DFT results

Compound & Symmetry & Case & Functional & Remark & Result & measured \\
\hline
Hf₄S₂Se₃Te₃ & P3m1 & Nb-for-Hf substitution (Nb_Hf) (site 3 of 4), sublattice concentration 1/12 & GGA-PBE & doubtful: it includes the strain energy of another functional's geometry & ΔE_sub 1.80 eV & - \\
PdNiSi₂(010) surface & Pmc2₁ & d_slab = 11.7 Å & GGA-PBEsol & - & surface energy 2.05 J/m2 & - \\
boron arsenide & P6̄m2 & sheet, thickness 1 layer & GGA-PBE & - & calculated band gap 0.75 eV & bulk BAs (cubic (zinc blende), F-43m): band gap 1.82 eV (single crystal, 300 K, UV-visible absorption) \\
GaBP2 & P-4m2 & Fe substituting for Ga, 1 in 8 & rSCAN & doubtful: it includes the strain energy of another functional's geometry & ΔE_sub 0.79 eV & - \\
Heusler MnCo2Si & Fm-3m & - & PET-OMat-S (machine-learned potential) & - & formation energy per atom -0.45 eV atom⁻¹ & formation enthalpy -169.6 kJ/mol (powder, 298 K, high-temperature direct synthesis calorimetry) \\
Ga₆TeSe₅ & - & sheet & PET-OMat-S (machine-learned potential) & - & mixing enthalpy ΔH_mix with respect to GaTe and GaSe in the same 2D structure 5.989 meV/atom & - \\
Sc3InGaN5 & Cm & - & GGA-PBE & - & orientationally averaged effective hole mass (harmonic average) 0.466 m_e; highest zone-center phonon frequency of the computed cell 552.7 cm^-1 & - \\
ordered GaSe₀.₅S₀.₅ & P3m1 & sheet, layer count 3 & GLLB-SC & - & calculated band gap 2.58 eV & - \\
ordered Ge₁.₅Si₁.₅N₄ & P6̄ & neutral Ge self-interstitial (Geᵢ), 28-atom host supercell, chemical potentials taken from the elemental phases & rSCAN & doubtful: it includes the strain energy of another functional's geometry & energy of formation 5.67 eV & - \\
ordered Hf₀.₅Ti₀.₅Si & Pmn2₁ & neutral Ti vacancy (V_Ti), 32-site supercell & GGA-PBEsol & - & average outward relaxation of the first-neighbor shell around the defect -0.080 Å; largest displacement of a host atom 0.128 Å & - \\
ordered Mg₀.₅Zn₀.₅O(112̄0) surface & R3m & d_slab = 6.5 Å & GGA-PBEsol & - & electron affinity χ 3.65 eV & - \\
Al3As2Sb & I-4m2 & neutral Sb vacancy, 30-atom cell & GGA-PBEsol & - & average outward relaxation of the first-neighbor shell around the defect -0.473 Å; largest displacement of a host atom 0.572 Å & - \\